Calculations on tetragonal Ga6P5As [P-4m2] (uniaxially strained by -1% along [100]) with GFN1-xTB (tight binding) yield an average volume per atom of 23 Å3/atom.
Calculations on orthorhombic ordered Hf0.5Ti0.5Si2 [Amm2] (-0.5% biaxial strain parallel to (010)) with PET-OMAD-S (machine-learned potential) yield an average volume per atom of 15 Å3/atom.
With DFT-PBEsol, we obtain for orthorhombic TaVS5 [Cmmm] an average volume per atom of 31 Å3/atom.
With PET-OMat-S+D3(BJ) (machine-learned potential), we obtain for orthorhombic InAlPAs [Pmm2] (under 1 GPa) an average volume per atom of 24 Å3/atom.
With DFT-PBE, we obtain for trigonal TiRu6Ge3Si3 [P3m1] an average volume per atom of 15 Å3/atom.
Calculations on tetragonal BaSrHf2O6 [P4/mmm] (under 5 GPa) with revPBE yield an average volume per atom of 14 Å3/atom.
Calculations on TaNb3As2Bi2 [Pmm2] with DFT-r2SCAN yield an average volume per atom of 20 Å3/atom.
As measured, BeSiN2 (Pna21) has a volume of 8.36 Å³/atom (diffraction). Calculations on trigonal BeSiN2 [P3m1] with DFT-PBE yield an average volume per atom of 9 Å3/atom.
Calculations on tetragonal Pb2CrMoO8 [I-4m2] with MACE-MPA-0 (machine-learned potential) yield an average volume per atom of 17 Å3/atom.
With DFT-PBEsol, we obtain for TaNbC2 [P2/m] an average volume per atom of 11 Å3/atom.
Calculations on trigonal AgGaOS [P3m1] (under 7.5 GPa) with SevenNet-l3i5 (machine-learned potential) yield an average volume per atom of 15 Å3/atom.
With PET-OMat-S (machine-learned potential), we obtain for rhombohedral Ru2RhNiAl4 [R-3m] an average volume per atom of 13 Å3/atom.
With DFT-r2SCAN, we obtain for monoclinic Ta5WN6 [Cm] an average volume per atom of 11 Å3/atom.
With PET-OMat-S (machine-learned potential), we obtain for CuPd5P2As2 [Fmm2] (-1.2% biaxial strain in the (010) plane) an average volume per atom of 18 Å3/atom.
With DFT-PBEsol, we obtain for orthorhombic InGaNSb [Pmn21] an average volume per atom of 19 Å3/atom.
With PBE+U, we obtain for tetragonal RbK3Cr2F12 [P-4m2] an average volume per atom of 17 Å3/atom.
With DFT-PBEsol, we obtain for monoclinic NiAg11Sn3Sb [Pm] an average volume per atom of 18 Å3/atom.
Calculations on monoclinic Cu2Ag5In3 [Pm] (under 6 GPa) with DFT-r2SCAN yield an average volume per atom of 17 Å3/atom.
With DFT-PBE, we obtain for PbZn4S5 [I4/mmm] an average volume per atom of 19 Å3/atom.
Calculations on orthorhombic La2Co3Cu3 [Pmmm] (-1.2% biaxial strain parallel to (001)) with DFT (LDA) yield an average volume per atom of 14 Å3/atom.
Calculations on trigonal NbWSe3Te [P3m1] (-2% biaxial strain parallel to (0001)) with rev-vdW-DF2 yield an average volume per atom of 22 Å3/atom.
Calculations on cubic perovskite CsSrF3 with DFT-PBE yield an average volume per atom of 23 Å3/atom.
Experimentally, CuZn (Pm-3m) has a volume of 12.77 Å³/atom (diffraction). With DFT (LDA), we obtain for rhombohedral CuZn [R-3m] an average volume per atom of 12 Å3/atom.
With rev-vdW-DF2, we obtain for orthorhombic PdSbI [Pca21] an average volume per atom of 27 Å3/atom.
Experimentally, GeTe (Fm-3m) has a volume of 26.81 Å³/atom (diffraction). Calculations on cubic GeTe [Fm-3m] with DFT-PBEsol yield an average volume per atom of 27 Å3/atom.
As measured, CaGeO3 (Pnma) has a volume of 10.32 Å³/atom (diffraction). Calculations on CaGeO3 perovskite [Pnma] with MACE-MPA-0 (machine-learned potential) yield an average volume per atom of 11 Å3/atom.
With MACE-MPA-0 (machine-learned potential), we obtain for rhombohedral ordered HgS0.5Se0.5 [R-3m] an average volume per atom of 23 Å3/atom.
Experimentally, LiHO (P4/nmm) has a volume of 9.08 Å³/atom (diffraction). With DFT-PBE, we obtain for LiHO [Pmc21] an average volume per atom of 8 Å3/atom.
With DFT-PBE, we obtain for tetragonal EuNi2As2 [I4/mmm] an average volume per atom of 17 Å3/atom.
Calculations on trigonal Ga4TeSe2S [P3m1] (P3m1 configuration, 0% heteroatomic pairs) with PBE+D3(BJ) yield an average volume per atom of 25 Å3/atom.
Calculations on YbSnWO6 [P4mm] with DFT-PBEsol yield an average volume per atom of 13 Å3/atom.
When unstrained Sc2O3 (Ia-3) is measured, the volume is 11.89 Å³/atom (296 K, diffraction). Calculations on rhombohedral Sc2O3 [R-3c] (uniaxially strained by -3% along [1-100]) with PET-OMat-S (machine-learned potential) yield an average volume per atom of 12 Å3/atom.